{"compound": "monoclinic LaPO4", "method": "DFT-PBEsol", "average volume per atom [Å^3/atom]": 12.7, "experimental value": "volume 12.66 Å³/atom (diffraction)"}
{"compound": "hexagonal Laves phase LaOs2", "method": "optB86b-vdW", "site-resolved spin magnetic moment of Os [Bohr magnetons]": 0.00}
{"compound": "tetragonal BiOCl", "space_group": "P4/nmm", "method": "DFT (r2SCAN)", "frequency of the highest optical mode at Γ with LO–TO splitting [cm-1]": 538}
{"compound": "CrB-type NbB", "space_group": "Cmcm", "method": "SCAN", "lattice parameter a [Å]": 3.301, "unit cell dimension b [Å]": 8.732, "lattice constant c [Å]": 3.160, "experimental value": "a = 3.296, b = 8.722, c = 3.165 Å (polycrystal, 295 K, powder X-ray diffraction, on the paper's own axes)"}
{"compound": "stibnite Sb2S3", "method": "PBE0, Reuss's bound, as under hydrostatic pressure", "bulk modulus K [GPa]": 12, "experimental value": "bulk modulus 26.9 GPa"}
{"compound": "pyrite FeS2", "space_group": "Pa-3", "system": "based on the r2SCAN crystal structure", "method": "hybrid DFT (HSE06)", "calculated band-gap energy [eV]": 2.23}
{"compound": "cubic BaZrO3", "space_group": "Pm-3m", "method": "r2SCAN+rVV10", "frequency of the highest optical mode at Γ with LO–TO splitting [cm-1]": 704}
{"compound": "monoclinic B4C", "space_group": "Cm", "method": "BLYP", "average volume per atom [Å^3/atom]": 7.4}
{"compound": "tetragonal LaC2", "method": "r2SCANh", "average volume per atom [Å^3/atom]": 17.1, "experimental value": "volume 16.95 Å³/atom (diffraction)"}
{"compound": "β-BeI2", "method": "vdW-DF2", "lattice parameter a [Å]": 12.615, "lattice constant c [Å]": 21.804, "experimental value": "a = 12.19, c = 21.325 Å (diffraction)"}
{"compound": "LiFePO4", "space_group": "Pnma", "method": "PBE+D3", "remark": "D3 may have made this false", "static k value": 9.9}
{"compound": "vacancy-ordered double perovskite Cs2SnBr6", "space_group": "Fm-3m", "method": "RPBE", "average volume per atom [Å^3/atom]": 46.2}